{"compound": "Ba1 Ni2 P2", "space_group": "#139", "system": "+2.4% biaxial strain parallel to (001)", "experimental value": "unstrained Ba1 Ni2 P2 (122 type, I4/mmm): band gap = 0 eV (a metal, no gap)", "method": "HSE12", "computed energy gap [eV]": 0.0}
{"compound": "B2 MnPd", "space_group": "Pm-3m", "system": "-1.2% biaxial strain in the (001) plane", "experimental value": "unstrained MnPd (Pm-3m): volume = 15.63 Å³/atom (diffraction)", "method": "r²SCAN", "remark": "not the ground state", "atomic volume [Å³/atom]": 15}
{"compound": "Al1 Co2 Sc1", "space_group": "#225", "system": "cell parameters taken from ScCo2Sn", "method": "HSE03", "net magnetization [μB/atom]": 0.8}
{"compound": "Bi2 Ce1 Cu3", "space_group": "#164", "method": "GGA-PBEsol", "formation energy [eV per atom]": -0.1}